First-principles data

TaNi3GeSi3 [Pm], +1.5% biaxial strain in the (001) plane, other dimensions held
functional: DFT-PBEsol
⟨d_NN⟩: 2.375 Å
smallest first-neighbour distance of germanium: 2.464 Å
longest center-to-vertex distance in the Ge coordination polyhedron: 2.945 Å

HgSbSe2 [R-3m]
functional: DFT-PBEsol
near-Fermi-level density of states (DOS, window half-width ≈ 0.2 eV): 0.514 states/eV per atom
mean magnitude of the group velocity on the Fermi surface: 6.714 10⁵ m/s

MnTa2W2Cr [#12]
functional: PET-OMat-S (machine-learned potential)
mean atomic volume: 15.5 Å³/atom

ScGaN2 [P3m1]
functional: DFT-PBEsol
mean atomic volume: 12.9 Å³/atom

TiO2 [C2221]
functional: rigid-ion Morse (force field)
mean atomic volume: 23.3 Å³/atom
experiment: TiO2 (P42/mnm): volume = 10.38 Å³/atom (diffraction)

t-hafnium oxide, (110) biaxial strain, ε_∥ = +3%, ε_⊥ = 0
functional: DFT-PBE
⟨d_NN⟩: 2.067 Å
smallest first-neighbour distance of oxygen: 2.067 Å
longest center-to-vertex distance in the O coordination polyhedron: 2.067 Å

Ga4AlPSb4 [Cm]
functional: PET-MAD-S 1.6 (machine-learned potential)
remark: without LO-TO splitting
highest-frequency Γ mode without LO–TO splitting: 331 1/cm

Zn3Sn5O8 [P4mm]
functional: HSEsol
remark: doubtful: the step to a band edge, which was taken from another method's bands, may not hold here
calculated VBM–CBM gap: 0.00 eV

YPdTlO4 [I4mm]
functional: DFT-r2SCAN
remark: doubtful: the gap is so narrow that the bands may be crossed or inverted
calculated VBM–CBM gap: 0.12 eV

paraelectric lithium tantalate
functional: DFT-PBE
remark: without LO-TO splitting
highest-frequency Γ mode without LO–TO splitting: 884 1/cm

Bi3SbTe6, two-dimensional crystal, +1% uniaxial strain along the shortest lattice vector
functional: DFT-r2SCAN
lattice parameter a: 4.412 Å
lattice constant b: 7.573 Å
⟨d_NN⟩: 3.061 Å
out-of-plane distance between the outermost atoms: 7.494 Å
smallest first-neighbour distance of tellurium: 2.943 Å
longest center-to-vertex distance in the Te coordination polyhedron: 3.307 Å

21R-SiC [R3m], +1.5% biaxial strain in the (11-20) plane
functional: DFT-r2SCAN
calculated lowest direct bandgap: 3.309 eV
experiment: unstrained SiC (3C, F-43m): smallest direct gap = 6.0 eV (298 K)

W2Mo2Se7Te [#6], biaxially strained by -0.75% in the (100) plane
functional: GFN1-xTB (tight binding)
remark: doubtful: it relaxed to a cell whose proportions differ from the given one's by over 8%
mean atomic volume: 18.9 Å³/atom

PbSc2SnO6 [#155]
functional: DFT-r2SCAN
effective mass of electrons: 1.50 m_e

InGa4As5 [#160], -1.6% uniaxial deformation along [1-100]
functional: DFT-PBE
lattice parameter a: 4.084 Å
c: 50.77 Å
calculated density: 5.165 g/cm^3
⟨d_NN⟩: 2.499 Å
smallest first-neighbour distance of gallium: 2.478 Å
longest center-to-vertex distance in the Ga coordination polyhedron: 2.512 Å

CaY2SnS6 [#187]
functional: PET-OMat-S (machine-learned potential)
G_VRH: 7.15 GPa
modulus of elasticity (Hill average): 20.59 GPa
stiffness matrix element C11: 69.61 GPa
stiffness matrix element C12: 68.90 GPa
stiffness matrix element C13: 46.04 GPa
stiffness matrix element C33: 60.58 GPa

FeCoNi2B4 [#25]
functional: rSCAN
near-Fermi-level density of states (DOS, window half-width ≈ 0.2 eV): 0.336 states/eV per atom
DOS spin polarization near E_F: 5.20 %
maximum local spin moment: 1.712 μB

WTiO4 [P21/c]
functional: MACE-MPA-0 (machine-learned potential)
mean atomic volume: 11.5 Å³/atom

In2SeS [#164]
functional: PET-OMAD-S+D3(BJ) (machine-learned potential)
bulk modulus B_0: 38 GPa

EuGe6C8 [#44]
functional: PBE+U
lattice parameter a: 7.222 Å
lattice constant b: 10.54 Å
c: 5.579 Å

GeSb2Se4, sheet
functional: DFT-PBEsol
formation enthalpy: -0.22 eV atom⁻¹

tin diselenide, two-dimensional crystal, using the SnS2 cell parameters
functional: DFT (LDA)
calculated lowest direct bandgap: 1.091 eV

Rb2Co3S4 [Fmmm]
functional: DFT-r2SCAN
magnetic moment: 0.33 μB/atom

InGaAs2 [#156], biaxially strained by +1.5% in the (11-20) plane
functional: DFT-r2SCAN
lowest optical-branch frequency at the BZ center (negative for an imaginary mode): 47.83 1/cm

NbWS2Te2 [#187], strained +3.6% in shear between [11-20] and [1-100]
functional: PBE+D3(BJ)
near-Fermi-level density of states (DOS, window half-width ≈ 0.2 eV): 0.631 states/eV per atom
total energy per atom referenced to zero strain: 3.410 meV/atom
τ_shear: 1.690 GPa

MgZnO2 [#6]
functional: HSEsol
calculated lowest direct bandgap: 3.381 eV
experiment: MgZnO2 (alloy, P63mc): band gap = 4.5 eV (film)

fluorite-type PtGa2
functional: MS2
near-Fermi-level density of states (DOS, window half-width ≈ 0.2 eV): 0.368 states/eV per atom
mean magnitude of the group velocity on the Fermi surface: 10.86 10⁵ m/s

Mg2CdZnO4 [#123]
functional: DFT-PBEsol
remark: without LO-TO splitting
highest-frequency Γ mode without LO–TO splitting: 563 1/cm

VCo2Ge [#225]
functional: SevenNet-0 (machine-learned potential)
mean atomic volume: 12.1 Å³/atom

SnSiO4 [#4], +0.75% uniaxial deformation along [001]
functional: MACE-MPA-0 (machine-learned potential)
mean atomic volume: 18.8 Å³/atom

L21 Ru2FeSi
functional: DFT-PBE
remark: doubtful
calculated density: 9.240 g/cm^3
⟨d_NN⟩: 2.556 Å
lattice parameter a: 5.902 Å
average Si-site bond length (8 nearest neighbors): 2.556 Å

ScInAl2N4 [#10], biaxially strained by +1% in the (001) plane
functional: PET-OMat-S (machine-learned potential)
total energy per atom referenced to zero strain: 3.105 meV/atom
average in-plane stress (tensile positive): 4.665 GPa